DFT results

DFT-PBEsol predicts that intermetallic BaAgAu2Zn in I-4m2 has a stiffness matrix element C33 of 96.45 GPa, a stiffness matrix element C44 of 12.27 GPa, a free-carrier plasma energy averaged over all directions of 4.974 eV, a free-carrier plasma energy in the ab plane of 4.939 eV, an intraband plasma energy for polarisation parallel to the c axis of 5.044 eV and a (ρλ)_avg over directions of 15.02 10⁻¹⁶ Ω m². DFT-PBEsol predicts that Ba1 Ge2 Te3 in P-3m1 has a stiffness matrix element C33 of 81.17 GPa, a stiffness matrix element C44 of 45.28 GPa, a ν_VRH of 0.236, a polycrystalline longitudinal elastic wave velocity v_l of 3.743 km s⁻¹, a transverse sound velocity v_t of the polycrystalline aggregate of 2.201 km s⁻¹ and a Debye temperature (elastic) of 231.9 K. DFT-r2SCAN gives AgCaYF6 (silver calcium yttrium fluoride) in P3 a stiffness matrix element C33 of 167.4 GPa, a stiffness matrix element C44 of 43.07 GPa, a ν_VRH of 0.317, a polycrystalline longitudinal elastic wave velocity v_l of 5.391 km s⁻¹, a transverse sound velocity v_t of the polycrystalline aggregate of 2.790 km s⁻¹ and a Debye temperature (elastic) of 399.7 K. vdW-DF2 gives Cl4 K2 Se1 in I4/mmm a stiffness matrix element C33 of 25.44 GPa, a stiffness matrix element C44 of 6.73 GPa, a ν_VRH of 0.280, a polycrystalline longitudinal elastic wave velocity v_l of 3.386 km s⁻¹, a transverse sound velocity v_t of the polycrystalline aggregate of 1.871 km s⁻¹ and a Debye temperature (elastic) of 198.3 K. DFT-PBEsol gives WZnAl2 in I-4m2 a stiffness matrix element C33 of 308.6 GPa, a stiffness matrix element C44 of 112.7 GPa, a ν_VRH of 0.219, a polycrystalline longitudinal elastic wave velocity v_l of 5.912 km s⁻¹, a transverse sound velocity v_t of the polycrystalline aggregate of 3.547 km s⁻¹ and a Debye temperature (elastic) of 480.1 K. DFT-HSE06 gives SnGePb4 in P3m1 a stiffness matrix element C33 of 53.90 GPa, a stiffness matrix element C44 of 11.35 GPa, a ν_VRH of 0.341, a polycrystalline longitudinal elastic wave velocity v_l of 2.584 km s⁻¹, a transverse sound velocity v_t of the polycrystalline aggregate of 1.270 km s⁻¹ and a Debye temperature (elastic) of 127.2 K. DFT-PBEsol predicts that C4 Si2 Ta1 W1 in P3m1 has a stiffness matrix element C33 of 492.5 GPa, a stiffness matrix element C44 of 50.44 GPa, a ν_VRH of 0.320, a polycrystalline longitudinal elastic wave velocity v_l of 6.524 km s⁻¹, a transverse sound velocity v_t of the polycrystalline aggregate of 3.357 km s⁻¹ and a Debye temperature (elastic) of 492.7 K. DFT-PBEsol gives Ca2HgCuP2 (calcium mercury copper phosphide) in P-6m2 a stiffness matrix element C33 of 69.84 GPa, a stiffness matrix element C44 of 25.20 GPa, a ν_VRH of 0.318, a polycrystalline longitudinal elastic wave velocity v_l of 4.285 km s⁻¹, a transverse sound velocity v_t of the polycrystalline aggregate of 2.213 km s⁻¹ and a Debye temperature (elastic) of 270.7 K. rVV10 gives Se3 Si2 in R-3m a stiffness matrix element C33 of 43.87 GPa, a stiffness matrix element C44 of 7.37 GPa and a ν_VRH of 0.327. DFT-PBEsol predicts that Ca2PdSe (calcium palladium selenide) in R-3m has a stiffness matrix element C33 of 80.20 GPa, a stiffness matrix element C44 of 34.03 GPa, a ν_VRH of 0.285, a polycrystalline longitudinal elastic wave velocity v_l of 4.304 km s⁻¹, a transverse sound velocity v_t of the polycrystalline aggregate of 2.360 km s⁻¹ and a Debye temperature (elastic) of 268.0 K. DFT-PBEsol gives intermetallic Ta4Nb3 in P6/mmm a stiffness matrix element C33 of 314.9 GPa, a stiffness matrix element C44 of 31.48 GPa, a maximum zone-centre phonon frequency ω_max of the modelled cell of 325.7 cm⁻¹, a ν_VRH of 0.382, a polycrystalline longitudinal elastic wave velocity v_l of 4.443 km s⁻¹ and a transverse sound velocity v_t of the polycrystalline aggregate of 1.944 km s⁻¹. DFT-PBEsol gives YTi3B8 in P6/mmm a stiffness matrix element C33 of 410.4 GPa, a stiffness matrix element C44 of 234.0 GPa, a maximum zone-centre phonon frequency ω_max of the modelled cell of 919.9 cm⁻¹, a mixing energy relative to YB2 and TiB2 in the P6/mmm structure of 85.47 meV atom⁻¹, a ν_VRH of 0.128 and a polycrystalline longitudinal elastic wave velocity v_l of 10.66 km s⁻¹. DFT-r2SCAN gives intermetallic Li3ScBi2 in P-3m1 a stiffness matrix element C33 of 77.32 GPa, a stiffness matrix element C44 of 31.95 GPa, a ν_VRH of 0.209, a polycrystalline longitudinal elastic wave velocity v_l of 3.641 km s⁻¹, a transverse sound velocity v_t of the polycrystalline aggregate of 2.209 km s⁻¹ and a Debye temperature (elastic) of 263.0 K. DFT-PBEsol gives Ti3HfAl2C2 (titanium hafnium aluminum carbide) in P3m1 a stiffness matrix element C33 of 275.3 GPa, a stiffness matrix element C44 of 112.6 GPa, a ν_VRH of 0.181, a polycrystalline longitudinal elastic wave velocity v_l of 7.172 km s⁻¹, a transverse sound velocity v_t of the polycrystalline aggregate of 4.477 km s⁻¹ and a Debye temperature (elastic) of 604.8 K. DFT-PBEsol predicts that MoNb2Si2 in P4/mbm has a stiffness matrix element C33 of 307.1 GPa, a stiffness matrix element C44 of 154.2 GPa, a ν_VRH of 0.254, a polycrystalline longitudinal elastic wave velocity v_l of 7.239 km s⁻¹, a transverse sound velocity v_t of the polycrystalline aggregate of 4.155 km s⁻¹ and a Debye temperature (elastic) of 556.1 K. DFT-PBEsol predicts that intermetallic LuZr4 in I4/m has a stiffness matrix element C33 of 107.9 GPa, a stiffness matrix element C44 of 47.38 GPa, a free-carrier plasma energy averaged over all directions of 4.804 eV, a free-carrier plasma energy in the ab plane of 4.804 eV, an intraband plasma energy for polarisation parallel to the c axis of 4.804 eV and a (ρλ)_avg over directions of 8.411 10⁻¹⁶ Ω m². DFT-HSE06 predicts that YRu2Cu2C in P4/mmm has a stiffness matrix element C33 of 238.2 GPa, a stiffness matrix element C44 of 27.99 GPa, a ν_VRH of 0.352, a polycrystalline longitudinal elastic wave velocity v_l of 5.615 km s⁻¹, a transverse sound velocity v_t of the polycrystalline aggregate of 2.683 km s⁻¹ and a Debye temperature (elastic) of 369.4 K. DFT-HSE06 predicts that NaCaYF6 (sodium calcium yttrium fluoride) in P3 has a stiffness matrix element C33 of 150.2 GPa, a stiffness matrix element C44 of 47.63 GPa, a ν_VRH of 0.270, a polycrystalline longitudinal elastic wave velocity v_l of 5.997 km s⁻¹, a transverse sound velocity v_t of the polycrystalline aggregate of 3.369 km s⁻¹ and a Debye temperature (elastic) of 483.6 K. DFT-r2SCAN predicts that YRu2B2 (yttrium ruthenium boride) in I4/mmm has a stiffness matrix element C33 of 191.5 GPa, a stiffness matrix element C44 of 23.46 GPa, a ν_VRH of 0.302, a polycrystalline longitudinal elastic wave velocity v_l of 5.398 km s⁻¹, a transverse sound velocity v_t of the polycrystalline aggregate of 2.876 km s⁻¹ and a Debye temperature (elastic) of 390.1 K. DFT-PBEsol predicts that intermetallic ZrNb2Mo3 in P4/mmm has a stiffness matrix element C33 of 302.1 GPa, a stiffness matrix element C44 of 36.31 GPa, a free-carrier plasma energy averaged over all directions of 7.394 eV, a free-carrier plasma energy in the ab plane of 7.768 eV, an intraband plasma energy for polarisation parallel to the c axis of 6.584 eV and a (ρλ)_avg over directions of 6.187 10⁻¹⁶ Ω m². DFT-r2SCAN predicts that otavite (CdCO3) in R-3c (under an applied pressure of 4.5 GPa) has a stiffness matrix element C33 of 120.5 GPa, a stiffness matrix element C44 of 43.07 GPa, a ν_VRH of 0.364, a polycrystalline longitudinal elastic wave velocity v_l of 5.898 km s⁻¹, a transverse sound velocity v_t of the polycrystalline aggregate of 2.730 km s⁻¹ and a Debye temperature (elastic) of 410.2 K. DFT-HSE06 predicts that intermetallic Li2BaMg2Ga2 in R-3m has a stiffness matrix element C33 of 64.96 GPa, a stiffness matrix element C44 of 16.12 GPa, a ν_VRH of 0.241, a polycrystalline longitudinal elastic wave velocity v_l of 4.118 km s⁻¹, a transverse sound velocity v_t of the polycrystalline aggregate of 2.405 km s⁻¹ and a Debye temperature (elastic) of 273.4 K. DFT-PBEsol gives WC-type VN in P-6m2 a stiffness matrix element C33 of 953.4 GPa, a stiffness matrix element C44 of 296.8 GPa, a maximum zone-centre phonon frequency ω_max of the modelled cell of 687.7 cm⁻¹, a ν_VRH of 0.193, a polycrystalline longitudinal elastic wave velocity v_l of 10.68 km s⁻¹ and a transverse sound velocity v_t of the polycrystalline aggregate of 6.593 km s⁻¹. Experiment gives VN (Fm-3m) a Poisson's ratio of 0.256 (film, VRH average of measured elastic constants). DFT-PBEsol predicts that ScInTe2 in P63/mmc has a stiffness matrix element C33 of 75.67 GPa, a stiffness matrix element C44 of 30.03 GPa, a ν_VRH of 0.234, a polycrystalline longitudinal elastic wave velocity v_l of 3.417 km s⁻¹, a transverse sound velocity v_t of the polycrystalline aggregate of 2.013 km s⁻¹ and a Debye temperature (elastic) of 216.2 K. DFT-PBEsol gives RbK2YI6 in R-3 a stiffness matrix element C33 of 12.36 GPa, a stiffness matrix element C44 of 4.36 GPa, a maximum zone-centre phonon frequency ω_max of the modelled cell of 158.4 cm⁻¹, a mixing energy relative to Rb3YI6 and K3YI6 in the R-3 structure of 2.969 meV atom⁻¹, a ν_VRH of 0.348 and a polycrystalline longitudinal elastic wave velocity v_l of 2.077 km s⁻¹. DFT-PBEsol predicts that intermetallic Sr2CaAl in P4mm has a stiffness matrix element C33 of 25.90 GPa, a stiffness matrix element C44 of 14.75 GPa, a ν_VRH of 0.256, a polycrystalline longitudinal elastic wave velocity v_l of 3.657 km s⁻¹, a transverse sound velocity v_t of the polycrystalline aggregate of 2.094 km s⁻¹ and a Debye temperature (elastic) of 206.6 K. rVV10 gives Zn2SeCl2 in P-3m1 a stiffness matrix element C33 of 42.12 GPa, a stiffness matrix element C44 of 9.13 GPa and a ν_VRH of 0.302. DFT-PBEsol gives MoCrN (molybdenum chromium nitride) in P4/nmm a stiffness matrix element C33 of 566.4 GPa, a stiffness matrix element C44 of 101.9 GPa, a ν_VRH of 0.299, a polycrystalline longitudinal elastic wave velocity v_l of 7.802 km s⁻¹, a transverse sound velocity v_t of the polycrystalline aggregate of 4.179 km s⁻¹ and a Debye temperature (elastic) of 636.9 K. HISS predicts that BaMgSi3 in I-4m2 has a stiffness matrix element C33 of 55.75 GPa, a stiffness matrix element C44 of 12.42 GPa, a ν_VRH of 0.387, a polycrystalline longitudinal elastic wave velocity v_l of 4.350 km s⁻¹, a transverse sound velocity v_t of the polycrystalline aggregate of 1.865 km s⁻¹ and a Debye temperature (elastic) of 223.4 K. DFT-PBEsol predicts that intermetallic LuCuGa in P63/mmc has a stiffness matrix element C33 of 119.8 GPa, a stiffness matrix element C44 of 60.59 GPa, a ν_VRH of 0.244, a polycrystalline longitudinal elastic wave velocity v_l of 4.252 km s⁻¹, a transverse sound velocity v_t of the polycrystalline aggregate of 2.475 km s⁻¹ and a Debye temperature (elastic) of 315.1 K. DFT-PBEsol gives IrCuAl4 in P4/mcc a stiffness matrix element C33 of 168.3 GPa, a stiffness matrix element C44 of 38.88 GPa and a ν_VRH of 0.419. CAM-B3LYP predicts that CsRb2BiF6 (cesium rubidium bismuth fluoride) in R3 has a stiffness matrix element C33 of 23.50 GPa, a stiffness matrix element C44 of 10.78 GPa, a ν_VRH of 0.324, a polycrystalline longitudinal elastic wave velocity v_l of 2.838 km s⁻¹, a transverse sound velocity v_t of the polycrystalline aggregate of 1.448 km s⁻¹ and a Debye temperature (elastic) of 168.8 K.